wurtzite ZnTe [P63mc]; DFT (PBEsol); mean electron effective mass 0.07 electron masses [observed: ZnTe (F-43m): electron mass 0.13 m_e]
Li<sub>6</sub>O<sub>2</sub>BrCl [P4/mmm, no. 123], 1/1 SL; DFT (PBEsol) (remark: doubtful); hole mass (harmonic mean over directions) 1.102 m_e
CdZnO<sub>2</sub> [P-4m2, no. 115]; DFT-LDA; volume 13 Å³ per atom
1T-SnSe2 [P-3m1]; r²SCAN+rVV10 (remark: doubtful: it includes the strain energy of another functional's geometry); formation energy -0.4 eV per atom [observed: formation enthalpy -124.7 kJ/mol, or -0.4308 eV/atom (298 K)]
S6 Se1 Sn4 Te1 [No. 5], 1/1 superlattice; r2SCAN meta-GGA; volume 31 Å³ per atom
Ga<sub>2</sub>AsP [P-4m2, no. 115], 2/2 SL; DFT (PBE); shear modulus (Hill average) 45.64 GPa; Young's modulus (Hill average) 112.0 GPa; Poisson's ratio (Hill average) 0.227; Vickers hardness (empirical estimate) 6.892 GPa; longitudinal speed of sound in a polycrystal 5.312 km/s; transverse speed of sound in a polycrystal 3.157 km/s
TaNbN2 [P-6m2]; PET-OMat-S (machine-learned potential); volume 11 Å³ per atom
ZrTiGe2 [Pmn21]; DFT (PBE); formation energy -0.7 eV per atom
CdBr2, sheet, two layers, turned 180°, Br over Br; HSE06 hybrid DFT; electron affinity 3.7 eV
Ge2SbBiSe5, sheet, two layers, turned 180°, Se over a deeper Se; RPBE (remark: doubtful); electron affinity 4.3 eV
GeBi2Te4, sheet; rev-vdW-DF2 (remark: doubtful); electron affinity 4.4 eV
RuFe<sub>2</sub> [Fmmm, no. 69]; DFT (PBE); density of states within about 0.4 eV of the Fermi level 1.101 states/eV per atom; spin polarisation near the Fermi level 8.12 %; largest spin moment on one atom 2.559 μB